Calculated properties

formula & symmetry & system & method & result & experiment \\
\hline
niobium vanadium nitride NbVN2 & Pmc21, No. 26 & - & MS1 & N(E) within ~0.2 eV of EF 0.122 states/eV per atom & - \\
Cu2CdGeSSe3 & Cm, No. 8 & at 4 GPa & PET-MAD-S 1.6 (machine-learned potential) & volume per atom 21.0 A^3/atom & - \\
BaCaPBr & R-3m & - & M11-L & calculated electronic band gap 2.07 eV & - \\
silver lead antimonide AgPbSb & F-43m, No. 216 & - & DFT-HSE06 & calculated electronic band gap 0.00 eV & - \\
Pd-Tl compound Pd2Tl3 & P-3m1, No. 164 & -2.4% (10-10) biaxial strain & r2SCAN+SOC & N(E) within ~0.2 eV of EF 0.281 states/eV per atom & - \\
wurtzite boron phosphide & - & uniaxial strain ε = +0.8% along [11-20] & GFN1-xTB (tight binding) & calculated lowest direct bandgap 2.567 eV & BP (F-43m): smallest direct gap = 4.25 eV (film, photo- and electroreflectance) \\
V2Al & I4/mmm & - & HSEsol+SOC & lowest q = 0 optical phonon frequency ν_opt (minus sign if imaginary) 289.6 cm⁻¹ & - \\
Sb4Se4TeS & P2/m, No. 10 & - & HSE06+D3(BJ) & calculated lowest direct bandgap 0.170 eV & - \\